Within PBE+D3, AlB2-type CrB₂ in #191 is found to have a shear modulus of a randomly oriented polycrystal of 206 GPa, an E_iso of 495 GPa, a ν_iso of 0.202, a c11 of 644 GPa, a c12 of 149 GPa and a c13 of 118 GPa. When it is measured, the shear modulus is 175 GPa (single crystal, 300 K, rectangular parallelepiped resonance), the Young's modulus is 540 GPa, the Poisson's ratio is 0.207 (300 K, Hill average of measured elastic constants), the C11 is 583.7 GPa (single crystal, 300 K, rectangular parallelepiped resonance), the C12 is 117.3 GPa (single crystal, 300 K, rectangular parallelepiped resonance) and the C13 is 119.7 GPa (single crystal, 300 K, rectangular parallelepiped resonance).